First-principles data

[r2SCAN] trigonal SnSi₂Ge₃ [P3m1]: volume = 23.6 Å³/atom
[MACE-MPA-0 (machine-learned potential)] WMoGeSi3 [P4mm]: volume = 14.0 Å³/atom
[PBEsol] ZrNi4As2 [P42/mnm]: volume = 13.0 Å³/atom
[PBE+D3(BJ)] BiSbTe3 [R3m]: volume = 32.5 Å³/atom
[PBEsol] cubic Ba₂TiSnO₆ [Fm3̄m]: volume = 13.4 Å³/atom
[r2SCAN] orthorhombic Ca₈BiSb₃O₂ [Amm2]: volume = 25.9 Å³/atom
[PBEsol] monoclinic Si₃Ge₅ [Cm]: volume = 22.7 Å³/atom
[SevenNet-l3i5 (machine-learned potential)] Ti2OS2 [P-6m2]: volume = 15.7 Å³/atom
[LDA] SnBiSbTe4 [R3m]: volume = 31.8 Å³/atom
[PET-OMat-S (machine-learned potential)] orthorhombic Al₂InAs₃ [Cmc2₁]: volume = 25.3 Å³/atom
[PBEsol] rhombohedral InGa₂Al₂As₅ [R3m]: volume = 23.8 Å³/atom
[PBEsol] zincite (zinc oxide): volume = 11.9 Å³/atom [expt.: volume = 11.90 Å³/atom (293 K, diffraction)]
[PET-OMat-S (machine-learned potential)] monoclinic Pt₆NiIrSi₈ [Cm]: volume = 14.8 Å³/atom
[PBE+D3(BJ)] monoclinic hafnium tetrachloride (HfCl₄) [P2/c]: volume = 27.3 Å³/atom [expt.: volume = 27.35 Å³/atom (diffraction)]
[LDA] Mg3Cd3S3TeSe2 [P31m]: volume = 25.8 Å³/atom
[PBE+D3(BJ)] rhombohedral gallium phosphide (GaP) [R3̄m]: volume = 20.7 Å³/atom [expt.: GaP (F-43m): volume = 20.24 Å³/atom (diffraction)]
[PET-OMat-S (machine-learned potential)] chalcostibite CuSbS2 [Pnma]: volume = 21.2 Å³/atom [expt.: volume = 20.69 Å³/atom (diffraction)]
[PBEsol] tetragonal Ga₂NAs [P4̄m2]: volume = 16.4 Å³/atom
[PET-OMAD-S (machine-learned potential)] hexagonal LaTiAl₄ [P6/mmm]: volume = 19.7 Å³/atom
[SevenNet-l3i5 (machine-learned potential)] chalcostibite-type copper antimony diselenide: volume = 24.6 Å³/atom
[PBEsol] Pd3PtS4 [Fmmm]: volume = 18.4 Å³/atom
[PBE+D3(BJ)] trigonal ZrSn₃Se₈ [P3̄m1]: volume = 25.2 Å³/atom
[r2SCAN] orthorhombic CdHg₃Se₂Te₂ [Cmm2]: volume = 32.4 Å³/atom
[revTPSS] MgCdZn2O4 [Amm2]: volume = 13.7 Å³/atom